DFT results

DFT-r2SCAN predicts that a neutral Ti vacancy (12-fold site) in Ti6Ga2C in P4/mmm (36-atom cell) has a mean radial displacement of the defect's first coordination shell (positive outward) of -0.026 Å and a largest host-atom relaxation distance of 0.206 Å.
PET-MAD-S 1.6 (machine-learned potential) gives Cu$_2$GeHgS$_3$Te in Cm, No. 8 (remark: without LO-TO splitting) a top zone-centre optical mode of 333 cm⁻¹.
r2SCAN+rVV10 gives a neutral Ag monovacancy (V$_\text{Ag}$) in Ag$_3$C$_6$K$_2$N$_6$Na in P$\bar{3}$1m, No. 162 (36-atom cell) a computed widest band gap in the vicinity of the Fermi level of 2.354 eV and a computed HOMO-LUMO gap of 0.208 eV.
WC gives C$_6$Hf$_7$N$_2$Ti in Cm, No. 8 a density of states within about 0.4 eV of the Fermi energy of 0.154 states/eV per atom.
DFT-HSE06 predicts that Ag$_3$Zr$_2$ in P4/nmm, No. 129 (remark: doubtful: it includes the strain energy of another functional's geometry) has an enthalpy of formation of -0.07 eV/atom.
DFT-HSE06 predicts that LiO in P42/mnm has a computed widest band gap in the vicinity of the Fermi level of 5.533 eV and a computed HOMO-LUMO gap of 5.533 eV. Experiment gives LiO (P63/mmc) an optical gap of 3.0 eV (powder, 295 K, UV/Vis diffuse reflectance).
r2SCAN+rVV10 gives the (11-20) surface of InMnVF6 in P312 (5.5 Å film) (remark: doubtful: it includes the strain energy of another functional's geometry) an E$_{surf}$ of 0.28 J m-2.
DFT-HSE06 gives the (100) surface of Cu$_2$GaNi$_3$ in Cmmm, No. 65 (3.7 Å film) a density of states within about 0.2 eV of the Fermi energy of 0.354 states/eV per atom.
DFT-PBEsol gives the (100) surface of Sr2GaNbO6 in I4/m (8.3 Å film) an EA of 2.93 eV.
DFT-HSE06 gives Ta5CN4 in P-6m2 an enthalpy of formation of -1.10 eV/atom.
DFT-r2SCAN predicts that a Cu atom occupying a Ga lattice site (Cu$_\text{Ga}$) in MAX-phase CGaMo$_2$ (1 in 8) has a density of states within about 0.4 eV of the Fermi energy of 0.535 states/eV per atom.
DFT-PBEsol predicts that the (100) surface of Ag$_2$I$_4$Te in I4/m, No. 87 (12.0 Å film) has a computed minimum direct band gap of 1.005 eV.